Computed values

At the DFT-PBE level, intermetallic RuCo [P2/m, no. 10] shows a cell volume per atom of 12.3 Å³/atom.
According to DFT-PBEsol, ScSbO₄ [I4̄, no. 82] has a static dielectric constant of 4.7.
At the DFT-PBE level, intermetallic Ti₃W₄ [Fmmm, no. 69] (ε_[001] = +0.8%, uniaxial) shows a density of states within about 0.2 eV of the Fermi energy of 1.216 states/eV per atom, an E_strained − E_unstrained of 0.540 meV/atom and a uniaxial stress (tension positive) of 1.496 GPa.
At the GFN1-xTB (tight binding) level, NbW₃S₈ (niobium tungsten sulfide) [P6̄m2, no. 187] ((0001) in-plane biaxial strain of +2.4%, no out-of-plane cell relaxation) (remark: doubtful: the average over energy may be far from the value at the Fermi level itself, and can even change the other way) shows a density of states within about 0.4 eV of the Fermi energy of 0.262 states/eV per atom.
According to DFT-PBE, fluorite-type PtSn2 [Fm-3m] has a cell volume per atom of 23.4 Å³/atom. As measured, PtSn2 (Fm-3m) has a volume of 22.25 Å³/atom (diffraction).
According to DFT-PBEsol, intermetallic GdCuAl₃ [I4mm, no. 107] has a density of states within about 0.2 eV of the Fermi energy of 0.277 states/eV per atom, a spin polarization P close to the Fermi level of -15.59 % and a maximum site-projected spin moment of 6.821 μ_B.
According to DFT-PBE, intermetallic VSn₂ [Fddd, no. 70] has a density of states within about 0.4 eV of the Fermi energy of 0.726 states/eV per atom.
At the DFT-r2SCAN level, La₂TiGaO₆ (lanthanum titanium gallium oxide) [P4/mmm, no. 123] shows a net magnetic moment μ of 0.07 μB/atom.
According to DFT-r2SCAN, ScAlO3 [R32] has an enthalpy of formation of -3.53 eV/atom.
According to HSE06@PBE, an atomically thin sheet of Sn₂GeSe₆ (isotropic in-plane strain of +3%) has an E_vac − E_CBM of 5.35 eV.
According to DFT-PBE, CoCuSnBi [P3m1] has a cell volume per atom of 19.3 Å³/atom.
At the PET-OMat-S (machine-learned potential) level, ScSr₂TaO₆ (scandium strontium tantalum oxide) [Pmm2, no. 25] (ε_[100] = +0.5%, uniaxial) shows an E_strained − E_unstrained of 0.275 meV/atom and a uniaxial stress (tension positive) of 1.316 GPa.